1. GST124, 2D sheet: DFT-PBE unit cell dimension a 4.299 Å, average nearest-neighbour interatomic distance 3.011 Å, thickness between the outermost atoms 10.88 Å, mean interatomic distance between germanium and its 6 nearest neighbouring atoms 3.014 Å
2. orthorhombic potassium iron sulfide KFe2S3 (Cmcm): DFT-PBEsol (remark: doubtful) unit cell dimension a 8.521 Å, unit-cell edge length b 10.70 Å, c-axis length 5.086 Å, calculated density 3.538 g/cm³, average nearest-neighbour interatomic distance 2.291 Å, shortest interatomic distance d_min 2.097 Å [experimental value: a = 9.049, b = 11.019, c = 5.431 Å (diffraction, on the paper's own axes), density = 3.1 g/cm³ (rasvumite)]
3. HfZrNbTe6 (Cm): PBE+D3(BJ) unit cell dimension a 19.68 Å, unit-cell edge length b 3.779 Å, c-axis length 6.541 Å, calculated density 7.704 g/cm³, average nearest-neighbour interatomic distance 2.833 Å, cell angle beta (conventional cell) 90.05 °
4. tetragonal lanthanum yttrium arsenide La3YAs4 (I4/mmm), Hf substitutional on Y, 1 in 4: DFT (LDA) unit cell dimension a 5.966 Å, c-axis length 11.89 Å, average distance from the dopant site to its 6 nearest neighbors 2.824 Å, per-atom volume change ΔV/V0 -1.360 %
5. L11 PtCu: DFT-PBE unit cell dimension a 2.735 Å, c-axis length 12.97 Å, calculated density 15.34 g/cm³, average nearest-neighbour interatomic distance 2.677 Å, shortest interatomic distance d_min 2.677 Å [experimental value: a = 2.7, c = 12.9 Å (L1_1 (rhombohedral, ordered)); PtCu (hongshiite, R-3m): density = 15.63 g/cm³]
6. rhombohedral zirconium titanium nitride ZrTiN2 (R-3m), vanadium substitutional on Ti, 14.3% V: DFT-PBEsol unit cell dimension a 3.102 Å, c-axis length 15.11 Å, average distance from the dopant site to its 6 nearest neighbors 2.145 Å, per-atom volume change ΔV/V0 -0.556 %
7. orthorhombic intermetallic Co2Cu3 (Immm): DFT-PBEsol unit cell dimension a 2.445 Å, unit-cell edge length b 3.667 Å, c-axis length 12.24 Å, calculated density 9.338 g/cm³, average nearest-neighbour interatomic distance 2.398 Å, shortest interatomic distance d_min 2.328 Å
8. orthorhombic PZT 50/50 (Amm2): DFT-PBEsol unit cell dimension a 4.016 Å, unit-cell edge length b 8.000 Å, c-axis length 8.387 Å, calculated density 8.004 g/cm³, average nearest-neighbour interatomic distance 2.035 Å, shortest interatomic distance d_min 1.769 Å
9. trigonal hafnium zirconium titanium nitride HfZrTiN3 (P3m1), Sc substitutional on Zr, 11.1% Sc: DFT-r2SCAN unit cell dimension a 3.157 Å, c-axis length 7.684 Å, average distance from the dopant site to its 6 nearest neighbors 2.252 Å, per-atom volume change ΔV/V0 -0.294 %
10. WS2 (P63/mmc), Ga substituting for W, 12.5% Ga: PBE+D3(BJ) unit cell dimension a 3.199 Å, c-axis length 11.99 Å, average distance from the dopant site to its 6 nearest neighbors 2.438 Å, per-atom volume change ΔV/V0 1.695 %
11. LiAg3Cl4 (C2/m): DFT-PBE unit cell dimension a 12.96 Å, unit-cell edge length b 3.872 Å, c-axis length 6.798 Å, calculated density 4.671 g/cm³, average nearest-neighbour interatomic distance 2.703 Å, cell angle beta (conventional cell) 100.1 °
12. trigonal Hf2 Se3 Te1 (P3m1), I substitutional on Se (site 2 of 3), 1 in 12: PBE+D3(BJ) unit cell dimension a 3.753 Å, c-axis length 12.64 Å, average distance from the dopant site to its 3 nearest neighbors 2.939 Å, per-atom volume change ΔV/V0 1.750 %
13. trigonal Ge1 Si1 Sn2 (P3m1): DFT-r2SCAN unit cell dimension a 4.274 Å, c-axis length 14.16 Å
14. tetragonal As1 Ga2 In1 P2 (I-4m2), Ge substitutional on As, 1 in 5: DFT-PBE unit cell dimension a 4.054 Å, c-axis length 17.27 Å, average distance from the dopant site to its 4 nearest neighbors 2.454 Å, per-atom volume change ΔV/V0 0.189 %
15. BaIn4Si3 (P4/mmm), As substituting for Si (8-fold site), 8.33% As: DFT-PBE unit cell dimension a 4.788 Å, c-axis length 9.286 Å, average distance from the dopant site to its 8 nearest neighbors 2.998 Å, per-atom volume change ΔV/V0 1.007 %
16. trigonal Mo1 S2 Se2 W1 (P3m1), N substitutional on Se (next to 3 Mo), 1 in 8: PBE+D3(BJ) unit cell dimension a 3.195 Å, c-axis length 12.39 Å, average distance from the dopant site to its 3 nearest neighbors 1.998 Å, per-atom volume change ΔV/V0 -1.666 %
17. orthorhombic As1 Ga1 In1 P1 (Pmm2): DFT-PBEsol unit cell dimension a 4.064 Å, unit-cell edge length b 4.073 Å, c-axis length 17.36 Å
18. monoclinic cadmium zinc telluride Cd2ZnTe3 (Cm), Ga substitutional on Cd, 1 in 10: DFT-r2SCAN unit cell dimension a 7.846 Å, unit-cell edge length b 13.62 Å, c-axis length 4.502 Å, average distance from the dopant site to its 4 nearest neighbors 2.795 Å, per-atom volume change ΔV/V0 0.000 %
19. trigonal S1 Se1 Ta1 (P3m1): PBE+D3(BJ) unit cell dimension a 3.361 Å, c-axis length 24.32 Å
20. trigonal B1 Ga1 N2 (P3m1): DFT-r2SCAN unit cell dimension a 2.887 Å, c-axis length 4.786 Å, calculated density 5.219 g/cm³, average nearest-neighbour interatomic distance 1.653 Å, shortest interatomic distance d_min 1.502 Å
21. tetragonal N4 Pb1 Si2 (I-42d), Al substitutional on Pb, 1 in 4: DFT-PBE unit cell dimension a 6.816 Å, c-axis length 6.988 Å, average distance from the dopant site to its 4 nearest neighbors 1.900 Å, per-atom volume change ΔV/V0 -3.733 %
22. monoclinic Ge1 Pt2 Si1 (P21/m), As substitutional on Ge, 25% As: DFT-PBE unit cell dimension a 5.755 Å, unit-cell edge length b 3.694 Å, c-axis length 6.144 Å, average distance from the dopant site to its 8 nearest neighbors 2.755 Å, per-atom volume change ΔV/V0 1.098 %
23. hexagonal actinium nitride (P63mc), Si substitutional on N, 8.33% Si: DFT-r2SCAN unit cell dimension a 4.326 Å, c-axis length 6.395 Å, average distance from the dopant site to its 4 nearest neighbors 3.014 Å, per-atom volume change ΔV/V0 3.853 %
24. zincblende SiGe, Sb substitutional on Si, 1 in 16: DFT-PBEsol unit cell dimension a 5.568 Å, average distance from the dopant site to its 4 nearest neighbors 2.630 Å, per-atom volume change ΔV/V0 1.560 %
25. monoclinic hafnium platinum selenide HfPt3Se8 (P2/m): PBE+D3(BJ) unit cell dimension a 8.123 Å, unit-cell edge length b 3.747 Å, c-axis length 8.544 Å, calculated density 8.988 g/cm³, average nearest-neighbour interatomic distance 2.544 Å, cell angle beta (conventional cell) 97.52 °
26. Cs2O (R-3m): DFT-PBE unit cell dimension a 4.243 Å, c-axis length 22.57 Å, calculated density 3.989 g/cm³, average nearest-neighbour interatomic distance 2.880 Å, shortest interatomic distance d_min 2.880 Å [experimental value: a = 4.256, c = 18.99 Å (anti-CdCl2 type, single crystal, single-crystal X-ray diffraction), density = 4.65 g/cm³ (hexagonal, 298 K)]
27. CdZnSSe (P3m1), Sb substituting for Se, under -1.5% of biaxial strain in the (0001) plane (on the ordered crystal's own axes), 1 in 9: DFT (LDA) unit cell dimension a 3.895 Å, c-axis length 6.830 Å, average distance from the dopant site to its 4 nearest neighbors 2.620 Å, per-atom volume change ΔV/V0 1.083 %
28. 1T-tin disulfide, Sb substitutional on Sn, 1 in 9: PBE+D3(BJ) unit cell dimension a 3.669 Å, c-axis length 5.777 Å, average distance from the dopant site to its 6 nearest neighbors 2.630 Å, per-atom volume change ΔV/V0 0.124 %
29. Mn2AlB2 MAB phase (Cmmm): DFT-PBE unit cell dimension a 2.892 Å, unit-cell edge length b 11.08 Å, c-axis length 2.830 Å, calculated density 5.806 g/cm³, average nearest-neighbour interatomic distance 2.007 Å, shortest interatomic distance d_min 1.744 Å [experimental value: a = 2.918, b = 11.038, c = 2.893 Å (orthorhombic Fe2AlB2-type MAB phase, single crystal, on the paper's own axes)]
30. trigonal cadmium zinc telluride CdZnTe2 (P3m1), As substitutional on Te (next to 3 Cd and 1 Zn), 12.5% As: DFT-PBE unit cell dimension a 4.428 Å, c-axis length 7.427 Å, average distance from the dopant site to its 4 nearest neighbors 2.575 Å, per-atom volume change ΔV/V0 -3.154 %
31. cubic intermetallic NaCu2 (Fd-3m), Zr substitutional on Na, 1 in 8: DFT-r2SCAN unit cell dimension a 7.135 Å, average distance from the dopant site to its 16 nearest neighbors 2.960 Å, per-atom volume change ΔV/V0 -0.309 %
32. PtHg4 (Im-3m), Mg substituting for Hg, 5% Mg: DFT-r2SCAN unit cell dimension a 6.294 Å, average distance from the dopant site to its 2 nearest neighbors 2.643 Å, per-atom volume change ΔV/V0 -0.561 %